DFT results

## monoclinic Y2Sc2AlInN6 (#10), (001) plane strained biaxially by -3%
r²SCAN results
remark: doubtful
harmonic average of the effective mass of holes over crystal directions: 0.475 m_e

## orthorhombic Na6Cl5Br (#65), (010) plane strained biaxially by -1%
GGA-PBE results
remark: doubtful
harmonic average of the effective mass of holes over crystal directions: 1.340 m_e

## monoclinic SnSi2O6 (#5), (001) plane strained biaxially by -0.8%
GGA-PBEsol results
remark: doubtful
harmonic average of the effective mass of holes over crystal directions: 3.175 m_e

## cubic Pb2HfTiO6 (#225)
r²SCAN results
harmonic average of the effective mass of holes over crystal directions: 0.477 m_e

## La2Sc2InGa2N7 (Imm2), on the lattice of Y2Sc2InGa2N7
r²SCAN results
remark: doubtful
harmonic average of the effective mass of holes over crystal directions: 0.575 m_e

## cubic cesium lead bromide (#221)
GGA-PBE results
harmonic average of the effective mass of holes over crystal directions: 0.180 m_e
observed: CsPbBr3 (Pnma): hole mass = 0.26 m_e (angle-resolved photoelectron spectroscopy)

## CuAlI4, freestanding sheet, in-plane εxx = εyy = -0.5%
GGA-PBE results
remark: doubtful
harmonic average of the effective mass of holes over crystal directions: 0.827 m_e

## tetragonal RbNaO (#129)
revPBE+D3(BJ) results
harmonic average of the effective mass of holes over crystal directions: 2.881 m_e

## rhombohedral LaYAlScO6 (#146)
LDA (VWN) results
remark: doubtful
harmonic average of the effective mass of holes over crystal directions: 1.929 m_e

## monoclinic La5YO9 (#8), (010) plane strained biaxially by -2.4%
GGA-PBEsol results
harmonic average of the effective mass of holes over crystal directions: 2.182 m_e
E_strain: 9.477 meV atom⁻¹
mean in-plane stress (negative in compression): -3.998 GPa

## 3C-silicon carbide, [110] axis strained uniaxially by +2%
GLLB-SC results
harmonic average of the effective mass of holes over crystal directions: 0.473 m_e
observed: unstrained SiC (3C, F-43m): hole mass = 0.45 m_e

## rhombohedral NiBrI (#160)
PBE+D3(BJ) results
remark: doubtful: the gap is so narrow that the bands may be inverted
harmonic average of the effective mass of holes over crystal directions: 0.694 m_e

## InGa2Al3N6 (P3m1)
GGA-PBEsol results
harmonic average of the effective mass of holes over crystal directions: 0.667 m_e

## 2H-tungsten ditelluride
r2SCAN+rVV10 results
remark: doubtful
harmonic average of the effective mass of holes over crystal directions: 0.467 m_e

## Bi2S3, sheet, +2% biaxial strain in its plane
LDA (VWN) results
harmonic average of the effective mass of holes over crystal directions: 1.797 m_e

## cubic Rb2AgSbCl6, (111) plane strained biaxially by +2.4%
r²SCAN results
harmonic average of the effective mass of holes over crystal directions: 0.403 m_e
E_strain: 3.268 meV atom⁻¹
mean in-plane stress (negative in compression): 0.787 GPa

## tetragonal PbSrZrSnO6 (#123)
vdW-DF-C09 results
harmonic average of the effective mass of holes over crystal directions: 1.458 m_e

## MnCl2 (C2/m), -3% biaxial strain in the (001) plane
r²SCAN results
remark: doubtful
harmonic average of the effective mass of holes over crystal directions: 1.770 m_e

## Hf3Si3N8 (P-6)
GGA-PBE results
harmonic average of the effective mass of holes over crystal directions: 3.336 m_e

## cubic TaMnCoAl (#216)
r²SCAN results
harmonic average of the effective mass of holes over crystal directions: 0.659 m_e

## Mg2CdCaTe4 (Cm)
SCAN results
remark: doubtful
harmonic average of the effective mass of holes over crystal directions: 0.663 m_e

## tetragonal Ba4Hf2ZrTiO12 (#107)
GGA-PBE results
remark: doubtful
harmonic average of the effective mass of holes over crystal directions: 1.260 m_e

## tetragonal lead zirconate (#87)
PBEsol+U results
harmonic average of the effective mass of holes over crystal directions: 1.157 m_e

## trigonal In3AlGa2P6 (#157), ε_biax = +2% in the (0001) plane, all other strains zero
GGA-PBEsol results
harmonic average of the effective mass of holes over crystal directions: 0.206 m_e
E_strain: 9.654 meV atom⁻¹
mean in-plane stress (negative in compression): 3.255 GPa